At the r2SCAN meta-GGA level, silver incorporated on the cadmium sublattice (site 1 of 2) in ZnCdMgO3 (Cm) (25% Ag substitution) shows an a of 12.29 Å, a cell length b of 3.311 Å, a unit-cell parameter c of 8.049 Å, a mean dopant-site bond length (CN = 4) of 2.192 Å and a lattice volume change on a per-atom basis of -1.097 %.
At the SevenNet-0 (machine-learned potential) level, the neutral gallium vacancy in GaLaBaO4 (I4mm) (relative to the pure elements, supercell of 35 atoms) shows a defect formation energy of 6.52 eV.
At the GGA-PBEsol level, the (010) surface of YIn2N3 (Immm) (7.2 Å film) shows an average distance from each atom to its closest neighbor of 2.312 Å, a film thickness (nucleus to nucleus) of 4.811 Å and a minimum interatomic distance of 2.293 Å.
At the r2SCAN+rVV10 level, a neutral zirconium-on-tin antisite defect in SnZrS2Se2 (P3m1) (relative to the pure elements, supercell of 24 atoms) (remark: doubtful: it includes the strain energy of another functional's geometry) shows a defect formation energy of -3.10 eV.
According to DFT-LDA, Ga5Al3N3Sb3As2 (P3m1) has a formation energy from the elements of -0.12 eV atom⁻¹.
According to PBE+D3, a (100) slab of SnMg2SiN4 (I-4) (t_film = 9.4 Å) has a VBM depth below vacuum of 5.27 eV.
According to GGA-PBE, a (001) slab of MnP-type platinum monosilicide (t_film = 9.0 Å) has an electronic DOS in a window of about ±0.2 eV centered on the Fermi energy of 0.398 states/eV per atom.
At the r2SCAN meta-GGA level, ZrHfGe2O8 (P422) shows a density of 7.343 g cm⁻³, an average distance from each atom to its closest neighbor of 1.855 Å, an a of 5.113 Å, a unit-cell parameter c of 4.697 Å and a mean separation ⟨d⟩ between germanium and its 4 closest neighbors of 1.787 Å.
According to r2SCAN meta-GGA, the neutral arsenic vacancy in In3NPAs (P3m1) (relative to the pure elements, supercell of 24 atoms) has a defect formation energy of 1.72 eV.
According to AM05, a neutral ruthenium-on-copper antisite defect in AlCuRu (Fmmm) (24-atom supercell) has an electronic DOS in a window of about ±0.4 eV centered on the Fermi energy of 0.614 states/eV per atom.
At the PET-OMat-S+D3(BJ) (machine-learned potential) level, a two-dimensional structure of Mo2S3Se (P21/m) (1-layer slab) shows a cleavage energy E_cl of 0.50 J/m².
According to DFT-LDA, ZnSnO3 (R32) has a cell volume per atom of 11.2 A^3/atom.
According to r2SCAN meta-GGA, the (110) surface of TiTaRe2 (Fm-3m) (8.9 Å film) (remark: doubtful: it includes the strain energy of another functional's geometry) has a surface energy σ of 3.26 J/m².
According to PET-OMAD-S (machine-learned potential), MoWGe2Si2 (Cmmm) (remark: without LO-TO splitting) has a maximum zone-center phonon frequency (no LO-TO splitting) of 375 cm⁻¹.
At the GGA-PBEsol level, Nb3Ta3Co2S12 (P321) shows a density of 6.881 g cm⁻³, an average distance from each atom to its closest neighbor of 2.332 Å, an a of 5.676 Å, a unit-cell parameter c of 11.46 Å, a mean separation ⟨d⟩ between tantalum and its 6 closest neighbors of 2.459 Å and a mean separation ⟨d⟩ between niobium and its 6 closest neighbors of 2.462 Å.
At the GGA-PBEsol level, a (110) slab of MoWGeSi3 (P4mm) (t_film = 9.1 Å) shows an electronic DOS in a window of about ±0.2 eV centered on the Fermi energy of 0.498 states/eV per atom.
At the RPBE level, InY2AlN4 (P3m1) (remark: doubtful: it includes the strain energy of another functional's geometry) shows a formation energy from the elements of -0.95 eV atom⁻¹.
At the HSE06@PBE level, a two-dimensional structure of AlGaTe2 (P3m1) (1-layer slab) (remark: doubtful) shows a conduction band minimum below the vacuum level of 2.99 eV.
According to HSE06 hybrid DFT, a two-dimensional structure of BiSbSe2Te has a calculated E_g of 1.29 eV.
At the PET-OMAD-S (machine-learned potential) level, a (11-20) slab of Mo2N (dimolybdenum nitride) (R-3m) (t_film = 4.4 Å) shows a surface energy σ of 3.10 J/m².
At the vdW-DF-C09 level, a two-dimensional structure of TiHf2Se3Te3 (Cm) (2-layer) shows an electron work function of 4.99 eV.
At the PBE0@PBE level, a (110) slab of Pb3S2Se (I4/mmm) (t_film = 6.0 Å) shows a calculated direct band gap of 2.627 eV.
At the r2SCAN meta-GGA level, silicon incorporated on the antimony sublattice (site 2 of 2) in Ga2AsSb (R3m) (substitution level 1/8) shows an a of 4.135 Å, a unit-cell parameter c of 40.91 Å, a mean dopant-site bond length (CN = 4) of 2.392 Å and a lattice volume change on a per-atom basis of -2.138 %.
According to DFT-LDA, a two-dimensional structure of Ga4In2SeS5 (remark: doubtful) has a conduction band minimum below the vacuum level of 4.59 eV.
At the r2SCAN meta-GGA level, AlGaIn2Sb4 (I-42m) shows an average electron effective mass of 0.03 m0.
According to GGA-PBE, a (010) slab of GaAgCa2 (Amm2) (t_film = 4.1 Å) has a calculated E_g of 0.00 eV.
At the GGA-PBE level, monoclinic BaBiO3 (C2/m) shows a cell volume per atom of 17.1 A^3/atom. In experiments on it, the volume is 16.35 Å³/atom (diffraction).
According to GGA-PBE, bromine incorporated on the tellurium sublattice (site 1 of 2) in Zn2SeTe (P2) (substitution level 1/6) (remark: doubtful: it includes the strain energy of another functional's geometry) has an energy of substitution of 0.27 eV.
According to GGA-PBEsol, the (010) surface of Ba2LaNbO6 (C2/m) (12.1 Å film) has a surface energy σ of 1.01 J/m².
At the PET-OMAD-S (machine-learned potential) level, iridium incorporated on the ruthenium sublattice in Al2AgNiRu (I4mm) (substitution level 1/5) shows an energy of substitution of -0.79 eV.
According to RPBE, AlMoNbC (P-6m2) has an electronic DOS in a window of about ±0.4 eV centered on the Fermi energy of 0.482 states/eV per atom.
At the GGA-PBEsol level, a neutral Al vacancy (site 2 of 5) in TiNb2Al9 (C2/m) (36-atom cell) shows an electronic DOS in a window of about ±0.4 eV centered on the Fermi energy of 0.403 states/eV per atom.